Computed values

| Formula | Space group | Case | Method | Remark | Result | expt. |
|---|---|---|---|---|---|---|
| Th3P4-type N$_{4}$Zr$_{3}$ | - | -2% (001) biaxial strain | GGA-PBEsol | - | volume per atom 10 A^3/atom | unstrained N4Zr3 (I-43d): volume = 10.94 Å³/atom (diffraction) |
| Al$_{3}$GaIn$_{3}$P$_{7}$ | #160 | - | r²SCAN | - | ρ$_{calc}$ 3.727 g/cm3; mean nearest-neighbour distance 2.412 angstrom; unit-cell parameter a 3.996 angstrom; unit-cell parameter c 68.80 angstrom; ⟨d$_{NN}$⟩ (P site, 4-fold coordination) 2.452 angstrom | - |
| AuCd$_{2}$InSe$_{4}$ | #8 | - | HSE06 | doubtful | harmonic mean of the directional hole effective masses 0.201 m₀ | - |
| TiIr | Cmmm | - | GGA-PBEsol | - | ρ(300 K) 26 μΩ-cm | - |
| B2 CoGa | - | - | HSE12 | - | DOS within ~0.4 eV of E$_{F}$ 0.278 states/eV per atom | - |
| La$_{4}$Na$_{2}$OS$_{11}$Ta$_{2}$ | #1 | P = 4.5 GPa | GGA-PBEsol | - | lowest ω$_{opt}$(Γ) (< 0 if imaginary) 45.78 cm⁻¹ | - |
| GeS | #11 | - | HSE06 | - | theoretical bandgap 1.1 eV | GeS (orthorhombic, Pnma): band gap = 1.8 eV |
| BaPb$_{4}$SrTe$_{6}$ | #12 | -3.6% [010] uniaxial strain | GGA-PBEsol | - | lowest ω$_{opt}$(Γ) (< 0 if imaginary) 31.47 cm⁻¹ | - |
| CuGaSe$_{2}$ | #166 | - | HSE06 | - | volume per atom 23 A^3/atom | CuGaSe2 (I-42d): volume = 21.76 Å³/atom (293 K, diffraction) |
| As$_{3}$Ga$_{2}$In$_{2}$P | #156 | P = 6 GPa | HSE06 | - | theoretical minimum direct band gap 0.847 eV | - |
| AlAs$_{3}$In$_{5}$N$_{3}$ | #156 | - | GGA-PBEsol | - | formation energy per atom 0.0 eV/atom | - |
| cristobalite-type GeO$_{2}$ | #92 | +2% (110) biaxial strain | r²SCAN+D3(BJ)-ATM | - | volume per atom 15 A^3/atom | unstrained GeO2 (P42/mnm): volume = 9.20 Å³/atom (diffraction) |
| MgO$_{4}$Se | #82 | - | r²SCAN+D3(BJ) | - | formation energy per atom -1.5 eV/atom | MgO4Se (phase not stated): formation enthalpy = -968.51 kJ/mol (298 K) |
| KO$_{4}$Rb$_{2}$Tc | #82 | P = 2.5 GPa | r²SCAN | - | dilatation ΔV/V -7.019 % | - |
| CdS$_{3}$TeZn$_{3}$ | #38 | - | HSE06 | doubtful: it includes the strain energy of another functional's geometry | alloy formation enthalpy from the Amm2 parent compounds CdZn$_{3}$S$_{4}$ and CdZn$_{3}$Te$_{4}$ 84.47 meV/atom | - |
| MoO$_{8}$V$_{2}$ | #35 | - | LDA | - | theoretical bandgap 0.4 eV | - |
| AgGaMgSSe$_{2}$ | #1 | - | r²SCAN+D3(BJ) | - | conduction-band effective mass 0.17 m₀ | - |
| LaNiZn$_{4}$ | #187 | - | LDA | - | volume per atom 16 A^3/atom | - |
| Ta$_{4}$W$_{5}$ | #12 | - | r²SCAN+D3(BJ)-ATM | - | volume per atom 17 A^3/atom | - |
| Cs2ZnF5 | P4/mmm | +2% biaxial strain in the (001) plane | HSE06 | - | volume per atom 23 A^3/atom | - |
| CdS$_{2}$Te$_{3}$Zn$_{4}$ | #160 | -0.8% (10-10) biaxial strain | MACE-MPA-0+D3(BJ) (machine-learned potential) | - | volume per atom 26 A^3/atom | - |
| In4Al2AsSb5 | P3m1 | -1% biaxial strain in the (0001) plane | PET-OMat-S (machine-learned potential) | - | lowest ω$_{opt}$(Γ) (< 0 if imaginary) 23.44 cm⁻¹ | - |
| HfPSiZr | #160 | - | r²SCAN | - | ρ(300 K) 118 μΩ-cm | - |
| In4As3Bi | P-43m | - | PBEsol+D3 | - | volume per atom 30 A^3/atom | - |